Computed values

* monoclinic Na2CdThTe4 in No. 10: PET-MAD-S 1.6 (machine-learned potential) formation energy per atom -1.13 eV atom⁻¹
* TiGe3C4 in R3m: vdW-DF-cx formation energy per atom 0.33 eV atom⁻¹
* InGaS2 in Pmn21: LDA formation energy per atom -0.64 eV atom⁻¹
* Hf2SnO6 in P-31m: MS1 formation energy per atom -2.89 eV atom⁻¹
* monoclinic Pb2Sn3HgTe6 in No. 8: rVV10 (remark: doubtful: it includes the strain energy of another functional's geometry) formation energy per atom -0.27 eV atom⁻¹
* tetragonal BaPdN in No. 131: r²SCAN formation energy per atom -0.54 eV atom⁻¹
* orthorhombic YGa in No. 63: r²SCAN formation energy per atom -0.78 eV atom⁻¹ [experiment: formation enthalpy = -140 kJ/mol (powder, high-temperature direct synthesis calorimetry)]
* monoclinic CuAg2C3N3Se2S in No. 8: r²SCAN formation energy per atom 0.24 eV atom⁻¹
* cubic TaTiWMo in No. 216: HSE (remark: doubtful: it includes the strain energy of another functional's geometry) formation energy per atom -0.01 eV atom⁻¹
* orthorhombic LaPdAs in No. 63: HSE (remark: doubtful: it includes the strain energy of another functional's geometry) formation energy per atom -1.51 eV atom⁻¹
* tetragonal Ca2HfSe4 in No. 139: r2SCAN+SOC formation energy per atom -1.68 eV atom⁻¹
* VZr2S3Se3 in P3m1: LAK (remark: doubtful: it includes the strain energy of another functional's geometry) formation energy per atom -1.35 eV atom⁻¹
* monoclinic LaHf2Zn3In6 in No. 12: rev-vdW-DF2 formation energy per atom -0.21 eV atom⁻¹
* tetragonal YPd5Te in No. 123: HSE formation energy per atom -0.84 eV atom⁻¹
* tetragonal LiCu2SbS4 in No. 121: r²SCAN formation energy per atom -0.55 eV atom⁻¹
* tetragonal Cs2PbClBr5 in No. 107: HSE formation energy per atom -1.30 eV atom⁻¹
* monoclinic HfTaVSi6 in No. 3: vdW-DF-cx (remark: doubtful: it includes the strain energy of another functional's geometry) formation energy per atom -0.51 eV atom⁻¹
* Li2BaTe2 in I4/mmm: SCAN+rVV10 formation energy per atom -1.48 eV atom⁻¹
* tetragonal In4AlAs5 in No. 82: HSE formation energy per atom -0.42 eV atom⁻¹
* monoclinic Ag3In3TeSe5 in No. 8: GGA-PBEsol formation energy per atom -0.30 eV atom⁻¹
* tetragonal IrPtCu2 in No. 99: GGA-PBEsol formation energy per atom 0.06 eV atom⁻¹
* rhombohedral KLaTl2I6 in No. 146: r²SCAN formation energy per atom -1.48 eV atom⁻¹
* orthorhombic Ni5Sb in No. 65: GGA-PBEsol formation energy per atom -0.10 eV atom⁻¹
* rhombohedral silver thioaluminate (AgAlS2) in No. 160: HSE (remark: doubtful: it includes the strain energy of another functional's geometry) formation energy per atom -0.80 eV atom⁻¹